Computed values

According to DFT (PBEsol), Ba3 Fe1 O9 Ta2 (space group P-3m1, #164) has a theoretical band gap of 0.00 eV.
At the DFT (r2SCAN) level, TaWGe2Si2 (space group C2/m) (at 2.5 GPa) shows a volume of 14.6 Å^3/atom.
According to DFT (LDA), body-centered cubic W ([111] axis strained uniaxially by -2.25%) has an avg. Fermi velocity v$_{F}$ of 8.084 10⁵ m/s.
At the MS0 level, C$_{26}$H$_{16}$Te$_{2}$ (space group P2$_{1}$/c, #14) shows an orientationally averaged effective hole mass (harmonic average) of 2.287 mₑ.
According to DFT (PBEsol), B1 N1 (space group R3m, #160) has a volume of 5.9 Å^3/atom. When B1 N1 (F-43m) is measured, the volume is 5.91 Å³/atom (diffraction).
According to RPA@r²SCAN, Ni3 O6 Pt1 (space group R3, #146) (remark: not the ground state) has a formation energy of -0.82 eV per atom.
According to SevenNet-0 (machine-learned potential), Nb1 O4 Tl1 (space group P2/c, #13) has a volume of 13.2 Å^3/atom.
According to DFT (r2SCAN), C2 In12 N1 P3 (space group P1, #1) (+2.4% (001) biaxial strain, out-of-plane dimension fixed) has an average distance from each atom to its closest neighbor of 2.477 Å, a smallest first-neighbour distance of nitrogen of 2.372 Å and a maximum distance from N to its first-shell neighbors of 2.510 Å.
According to GLLB-SC, As1 I1 Te1 (space group P2$_{1}$/m, #11) has an electron effective mass of 0.27 mₑ.
According to DFT (LDA), Al2 La1 O6 Sc1 (space group P4/mmm, #123) has a theoretical smallest direct gap of 2.458 eV.
According to DFT (PBEsol), Hg1 In4 Pd1 (space group P4/mmm, #123) has a volume of 23.8 Å^3/atom.
According to AM05, As1 Rh4 Sb3 Zr4 (space group P-43m, #215) has a theoretical band gap of 1.28 eV.
According to DFT (r2SCAN), Cu1 F6 Li1 Na1 (space group P-31c, #163) has a net magnetic moment μ of 0.11 μ_B/atom.
At the DFT (PBEsol) level, Au4 Ga1 Mn1 (space group Cmmm, #65) shows a longitudinal wave velocity of the polycrystalline aggregate of 3.409 km/s, a v$_{t}$ (polycrystal) of 1.258 km/s and a Debye temperature from elastic wave velocities of 168.2 K.
According to GW (G₀W₀@HSE06), O6 Sn2 Ti1 (space group P-31m, #162) (keeping the ZrSn$_{2}$O$_{6}$ lattice) has a theoretical smallest direct gap of 4.042 eV.
At the PET-MAD-S 1.6+D3(BJ) (machine-learned potential) level, As4 B1 Ga1 Rb6 (space group C2, #5) shows a volume of 36.8 Å^3/atom.
At the mBEEF level, Cu2 In1 S2 Se1 (space group Cc, #9) shows a D(E) averaged from about 0.4 eV below to about 0.4 eV above E$_{F}$ of 0.485 states/eV per atom.
According to DFT (LDA), Cd2 In1 Sc3 (space group P4/mmm, #123) has a volume of 20.5 Å^3/atom.
According to GFN1-xTB (tight binding), Al1 Ga4 In1 N6 (space group P3, #143) (remark: without LO-TO splitting) has a highest-frequency Γ mode without LO–TO splitting of 522 cm^-1.
According to DFT (r2SCAN), Ga3 Mg2 Ni2 (space group C2/m, #12) has a crystal density of 5.872 g/cm^3, an average distance from each atom to its closest neighbor of 2.447 Å, a unit-cell parameter a of 9.182 Å, a lattice constant b of 3.893 Å, a unit cell dimension c of 6.472 Å and a β (conventional cell) of 113.5 °.
According to DFT (PBEsol), MnAl2Ge (space group Cmcm) has a volume of 14.4 Å^3/atom.
According to DFT (PBEsol), Hf1 P1 Se1 (space group Immm, #71) has a volume of 18.3 Å^3/atom.
At the DFT (PBEsol) level, Co2Ag2Cu (space group R3m) shows a D(E) averaged from about 0.2 eV below to about 0.2 eV above E$_{F}$ of 0.995 states/eV per atom, a spin polarisation in the vicinity of the Fermi level of -69.13 % and a maximum local spin moment of 1.721 μB.
According to DFT (r2SCAN), N1 Sn1 Ti2 (space group P6$_{3}$/mmc, #194) has a unit-cell parameter a of 3.157 Å, a unit cell dimension c of 13.43 Å, a crystal density of 6.542 g/cm^3 and an average distance from each atom to its closest neighbor of 2.315 Å.